Within HSEsol, MoTeS4 (space group No. 10) ((100)-plane biaxial strain: +3%) is found to have a net magnetic moment μ of 0.33 Bohr magnetons per atom.
MnAlPb (space group No. 107) was studied in HSE06 (remark: doubtful: it relaxed to a cell whose proportions differ from the given one's by over 8%), where its formation enthalpy equals 0.16 eV atom⁻¹.
YIn2Te2S2 (space group Cm) was studied in HSE06, where its calculated band gap E_g equals 0.00 eV.
orthorhombic CaCl2 (space group Pnnm) was studied in r2SCAN, where its isotropic shear modulus μ (Hill approximation) equals 13.61 GPa, its VRH Young's modulus equals 34.53 GPa, its Poisson's ratio (Hill) equals 0.269, its longitudinal sound velocity v_l (polycrystalline) equals 4.434 km/s and its S-wave velocity of the polycrystalline material equals 2.494 km/s.
ZnS (space group No. 186) (at 10 gigapascals) was studied in WC, where its atomic volume equals 17.4 Å³ per atom. Measurements on ZnS (8-layer polytype, P63mc) at ambient pressure find a volume of 19.71 Å³/atom (diffraction).
Within HSE06, Cd4SO3 (space group No. 8) is found to have a calculated band gap E_g of 0.82 eV.
Within MACE-MPA-0 (machine-learned potential), InB6P7 (space group No. 44) is found to have a formation enthalpy of -0.19 eV atom⁻¹.
Within PBEsol, Ca4Au4Sb3As (space group Imm2) is found to have a formation enthalpy of -0.82 eV atom⁻¹.